Computed values

Crystal	Symmetry	Case	observed	Method	Result
NaSbO<sub>2</sub>	No. 15	-	-	r2SCAN	calculated Kane parameter E<sub>p</sub> for the transition across the lowest direct bandgap 0.00 eV
potassium iridium telluride KIr<sub>2</sub>Te<sub>2</sub>	No. 139	no spin	-	r2SCAN+rVV10	cell volume per atom 24.6 Å³/atom
indium titanium fluoride In<sub>2</sub>TiF<sub>6</sub>	No. 225	-	-	r2SCAN+rVV10	cell volume per atom 16.7 Å³/atom
indium sulfide InS	No. 12	-	InS (orthorhombic, Pnnm): smallest direct gap = 2.58 eV (single crystal, 10 K, optical absorption)	HSE06	calculated direct band gap 2.14 eV
LiY3SiSe6S	P21	-	-	r2SCAN, of the electrons alone, at long wavelengths	optical birefringence 0.041; refractive index (RI) 2.720
Ba<sub>3</sub>Pd<sub>2</sub> intermetallic	No. 160	-	-	anisotropic Eliashberg theory in PBEsol	T<sub>c</sub> obtained by solving the anisotropic Eliashberg equations 0.0 K
barium calcium cadmium antimonide BaCaCdSb<sub>2</sub>	No. 36	-	-	r2SCAN	electronic dielectric constant 10.56
PbSeO4	I41/a	-	-	r2SCAN	optical dielectric constant calculated with r2SCAN 4.14
RbIBr<sub>2</sub>	No. 62	-	-	r2SCAN+rVV10	static ε<sub>r</sub> 7.3
KBH<sub>4</sub>	No. 216	-	-	HSE06	calculated direct band gap 7.57 eV
LiInS2	P-4m2	-	LiInS2 (Pna21): density = 3.52 g/cm³ (single crystal, as-grown, yellowish); LiInS2 (orthorhombic, Pna21): band gap = 3.57 eV (direct)	HSE06+D3	calculated direct band gap 3.09 eV; ρ<sub>calc</sub> 3.59 g/cm^3; formation energy ΔE<sub>cp</sub> relative to the most competing phases -39 meV/atom
RbKCaAuBi	P4/nmm	-	-	r2SCAN	net magnetic moment μ 0.00 μB per atom